Task: estimate the harmonic transition-state theory on rev-vdW-DF2 result for Ir(CH2CHCH2)(CO)3* + O* → Ir(CH2CCH2)(CO)3* + OH* over Ir(211) at an O precoverage of 7.7 per nm² (surface cell area 1.82 nm²) (remark: this method missed its lab check on clean surfaces' barriers; an adsorbed state may be short-lived; it may split as it lands; the barrier may be too high, as the path starts above the reactants' lowest state; may be too fast, as any rise to the separated fragments isn't counted).
Answer: base-10 logarithm of the per-site forward rate constant in s⁻¹ at 200 °C and unit coverages -5.8, base-10 logarithm of the per-site forward rate constant in s⁻¹ at 300 °C and unit coverages -2.6 and base-10 logarithm of the per-site forward rate constant in s⁻¹ at 400 °C and unit coverages -0.4

Task: estimate the transition-state theory on HSE06-D3(BJ)//r2SCAN+rVV10 with a ωB97M-V cluster correction result for the reaction O-Si(OEt)3* + H2O2 → O-Si(OEt)2(OOH)* + EtOH (co-reactant's ligand exchange; following O-H* + Si(OEt)4 → O-Si(OEt)3* + EtOH; the grafted Si is bonded to one O of the surface) on α-cristobalite SiO2(101) surface with 4.9 single silanol groups/nm² (1.63 nm² supercell) (remark: r2SCAN+rVV10 missed its lab check on barriers; a lower path may exist; this method's largest rise lies between other states).
Answer: log10 of the rate constant (s⁻¹) for reaction from the adsorbed state at 300 °C 2.0 and log10 of the rate constant (s⁻¹) for reaction from the adsorbed state at 400 °C 3.5

Task: estimate the r2SCAN+rVV10 result for an N atom (bonded to 2 C and Hf, and to Ga of the surface; N-C 1.47 to 1.48 Å, N-Hf 2.52 Å, N-surface Ga 1.94 Å; one of 2 alike) of intact adsorbed Hf(NMe2)4 on bare (010)-oriented β-Ga2O3 surface (θ = 0.73 nm⁻²) (remark: the surface is metastable, as it has a lower form; partly dissociated, with a bond stretched by over 18%; a bond of the surface opens).
Answer: height z (z = 0 at the top heavy atom of the adsorbate-free surface) 1.9 Å

Q: What does r2SCAN+rVV10 give for germanium-site platinum (PtGe) in cristobalite-like germanium diselenide in No. 122?
A: The nearest-neighbour distance d_NN of Pt (neighbour: Se), charge -3 is 2.46 Å, the platinum displacement from the lattice site in the -3 charge state is 0.61 Å, the nearest-neighbour distance d_NN of Pt (neighbour: Se), charge -4 is 2.47 Å and the platinum displacement from the lattice site in the -4 charge state is 0.81 Å.

Q: What does LAK on r2SCAN geometries give for an In atom (bonded to 5 O; 3.78 Å from the defect) at interstitial H (charge -1; as a hydroxyl; nearest metals Ga at 2.3 Å, Ga at 2.6 Å, In at 2.6 Å, Ga at 2.7 Å and In at 2.7 Å) in a-InGaO (In:Ga = 1:1) (remark: such values missed their lab check, which had only other elements; a learned potential made the glass; metals trap two of the electrons, and in HSE06 such forms are almost never as stable as charge +1; includes a lasting rearrangement of the glass)?
A: The quadrupole coupling constant C_Q of ¹¹⁵In is 186 MHz.

Task: estimate the r2SCAN+rVV10 result for the reaction O-H* + GaMe3 → O-GaMe2* + CH4 (first ligand exchange) on hydroxylated monoclinic HfO2(-111), with 2.3 terminal OH and 2.3 bridging OH per nm² (1.31 nm² cell) (remark: this method missed its lab check on barriers; other bonds change too).
Answer: E(TS) − E(adsorbed reactants) 0.77 eV, ΔE_TS (vs. separated reactants) -0.59 eV, reverse barrier from the adsorbed products 0.90 eV and overall activation energy (maximum energy increase from any state to any later state, including desorption) 0.77 eV

Q: What does LAK on r2SCAN geometries give for an In atom (with a share of the trapped electrons; neighbours O at 2.14, 2.22 and 2.27 Å; nearest metal Ga at 3.00 Å; 1.71 Å from the defect) at an O vacancy holding one H (charge -1; as H on metal; the missing O was bonded to 2 In, 1 Ga and 1 Zn; nearest metals In at 1.7 Å, Ga at 2.0 Å, In at 2.4 Å, Zn at 2.7 Å and Zn at 3.4 Å) in a-InGaZnO4 (low density, 4.75 g/cc) (remark: such values missed their lab check, which had only other elements; a learned potential made the glass; it may ionize in a larger cell; metals trap two of the electrons, and in HSE06 such forms are almost never as stable as charge +1; the sign means little, as η is near 1)?
A: The quadrupole coupling constant C_Q of ¹¹⁵In is 310 MHz and the electric field gradient asymmetry parameter is 1.

Q: What does r2SCAN-D4//ωB97X-D3(BJ) give for the product complex of the gas-phase ligand exchange Sb(N(CH3)2)3 + Zn(C2H5)2 → Sb(N(CH3)2)2(C2H5) + Zn(N(CH3)2)(C2H5) (spin singlet) (remark: not checked against measurements)?
A: The enthalpy minus the summed enthalpies of the isolated reactants, all at 298 K is -89.4 kJ/mol.

Q: What does DD-RSH-CAM give for an interstitial iron atom (Fe_i) in Pb2ZrTiO6 (PZT 50/50) in No. 160 (remark: a lower state may be missing; this method missed its lab check on levels)?
A: The spectral width of the emission at T = 300 K (h⁺ capture, initial q = +2) is 0.61 eV.

Task: estimate the transition-state theory on r2SCAN+rVV10 with PBEsol's prefactor result for an individual F atom on the (110) surface of Rh (remark: this method missed its lab check on barriers; the slab's magnetism may be an artefact).
Answer: k_hop,2 per path, second-easiest direction (T = 25 °C) 2.3e+09 s⁻¹, k_hop,2 per path, second-easiest direction (T = 100 °C) 1e+10 s⁻¹, k_hop,2 per path, second-easiest direction (T = 250 °C) 5.4e+10 s⁻¹ and k_hop,2 per path, second-easiest direction (T = 400 °C) 1.4e+11 s⁻¹

Task: estimate the HSE06 result for a boron atom occupying a zinc lattice site in tetragonal ordered Mg0.5Zn0.5Se in P-4m2, No. 115 (alloy with an ordered atomic arrangement) (remark: this charge state isn't settled).
Answer: nearest-neighbour distance d_NN of B (neighbour: Se), charge +1 2.12 Å, boron displacement from the lattice site in the +1 charge state 0.00 Å, nearest-neighbour distance d_NN of B (neighbour: Se), charge -1 2.17 Å and boron displacement from the lattice site in the -1 charge state 1.51 Å

Q: What does optB88-vdW//rev-vdW-DF2 give for RuCl2(CO)2 adsorbed on Al/Ru-terminated RuAl(110) (remark: the same calculation in rev-vdW-DF2 missed its lab check)?
A: The formation energy referenced to solid Ru and gas-phase CH4, H2O, HCl and H2 is -0.24 eV.

Q: What does RPBE on rescaled r2SCAN geometries give for a freestanding 0.71-nm-thick (0001)-oriented thin film of WC (tungsten carbide) in No. 187 (5 atomic layers, W-terminated on both sides, ordered O adlayer of 6.8 atoms/nm² on the top surface, T = 300 K, transport along [1-100]) (remark: not checked against measurements)?
A: The ballistic conductance per unit width for a Fermi level shift of -0.2 eV is 4.85 G₀/nm, the ballistic conductance per unit width for a Fermi level shift of -0.1 eV is 4.62 G₀/nm, the ballistic conductance per unit width for a Fermi level shift of +0.1 eV is 4.18 G₀/nm and the ballistic conductance per unit width for a Fermi level shift of +0.2 eV is 3.96 G₀/nm.

Q: What does r2SCAN on an unrelaxed geometry taken from a crystal give for gaseous Cu(hfac)2(C4H4N2) (C4H4N2 has SMILES c1cncnc1) (from the I41cd crystal, 8 f.u. per primitive cell)?
A: The E(S = 3/2) − E(S = 1/2) is 248 kJ/mol.

Q: What does ωB97M-V//r2SCAN+rVV10 give for the reaction O-Hf(C5H5)(NMe2)2* + H2O → O-Hf(C5H5)(NMe2)(OH)* + HNMe2 (co-reactant's ligand exchange; following O-H* + HfCp(NMe2)3 → O-Hf(C5H5)(NMe2)2* + HNMe2; the grafted Hf is bonded to two O and one OH of the surface) on monoclinic ZrO2(001) with a bridging hydroxyl coverage of 7.5 OH/nm² (1.07 nm² surface cell) (remark: r2SCAN+rVV10 missed its lab check on barriers; a higher saddle may lie on the way; the barrier may be largely the molecule's release from another site; the saddle may be that of another motion)?
A: The E_a,fwd, largest local-minimum-to-saddle rise is 1.17 eV, the energy of the transition state above the separated reactants is 0.23 eV and the reverse activation barrier, largest minimum-to-saddle rise is 0.84 eV.

Task: estimate the PBE0-D3(BJ)//ωB97X-D3(BJ) result for the gas-phase ion-pair formation e⁻ + Cu(dmae)2 → Cu(dmae)⁻ + dmae⁺ (rearranged) + e⁻ (dmae: 2-dimethylaminoethoxo) (remark: not checked against measurements).
Answer: thermochemical threshold at 0 K 7.98 eV

Task: estimate the r2SCAN molecular dynamics result for the recoil ejection of S from the surface of bare zinc-blende ZnS(110) (outward normal impulse on the sulfur atom, bound to the surface via 4 zinc neighbors and recessed 2.05 Å from the highest atom, recoil energy 10.14 eV, one trajectory in a 1.22 nm² cell at 0 K).
Answer: magnetisation integrated within the S's atomic spheres at t = 72.05 fs 0.82 μ_B, magnetisation integrated within the S's atomic spheres at t = 85.91 fs 0.92 μ_B, magnetisation integrated within the S's atomic spheres at t = 103.64 fs 0.99 μ_B, magnetisation integrated within the S's atomic spheres at t = 122.66 fs 1.02 μ_B, magnetisation integrated within the S's atomic spheres at t = 139.52 fs 1.05 μ_B and magnetisation integrated within the S's atomic spheres at t = 160.83 fs 1.09 μ_B

Task: estimate the r2SCAN+rVV10 result for the reaction Si-N + HBr → Si-Br + H-N of one molecule with one Si-N bond in amorphous phase of Hf2Si2O5N2 (at one 1.75 Å bond picked for a low transition state and as typical, with the attacked Si bonded to 2 O and 2 N, and the leaving N to 3 Si at angles of 110° and 120° to the bond) (remark: a learned potential made the glass; other bonds change too; the attacked bond doesn't fully break).
Answer: ΔE_ZPE for the reaction (starting from the free gas and the empty glass) 0.17 eV

Task: estimate the harmonic transition-state theory on rev-vdW-DF2 result for the reaction SiH3N(CH3)2* → SiH2N(CH3)2* + H* on Si-terminated tetragonal WSi2(112) precovered with 4.8 CH3 per nm² (surface cell area 1.24 nm²) (remark: this method missed its lab check on clean surfaces' barriers; the surface itself rearranges; may be too fast, as any rise to the separated fragments isn't counted).
Answer: log10 k_fwd (s⁻¹) at 200 °C -3.4, log10 k_fwd (s⁻¹) at 300 °C -1.0, log10 k_fwd (s⁻¹) at 400 °C 0.8 and log10 of the unblocked reaction probability per gas-surface encounter at 300 °C (no blocking by the layer) -15.1

Task: estimate the HSE06 on r2SCAN+rVV10 geometries result for Be and Si co-doped wurtzite AlN (25% and 25% of cation sites, respectively) (zero external stress, single Al24Be12Si12N48 SQS cell, lowest-lying free (unconstrained) switching path found, 48-f.u. cell) (remark: not checked against measurements).
Answer: switching barrier E_b 85.0 meV per formula unit

Q: What does PBEsol give for the (223) surface plane of Pt (platinum) in No. 225 (miscut from (111), without reconstruction) (remark: not checked against measurements)?
A: The vacuum work function is 5.75 eV.
Experimentally, Pt (Fm-3m) has a work function of 5.65 eV (photoelectric effect and contact potential difference).

Task: estimate the PBEsol result for Sn impurity diffusion in bulk bcc-Mo (remark: the same calculation in r2SCAN missed its lab check).
Answer: activation energy for migration of the Sn–vacancy pair on Mo sites 1.65 eV

Q: What does binary-encounter-Bethe (BEB) theory on Hartree-Fock orbitals with an ωB97M-V threshold give for gaseous As(SH)2 (name: bis(sulfanyl)arsenic) (remark: this method missed its lab check)?
A: The σ_max (total electron-impact ionization) is 12.0 Å².

Q: What does r²SCAN give for diffusion of the pair of substitutional Cl and a vacancy on Al sites in bulk L12 Al3Sc (remark: not checked against measurements)?
A: The migration activation energy is 1.60 eV.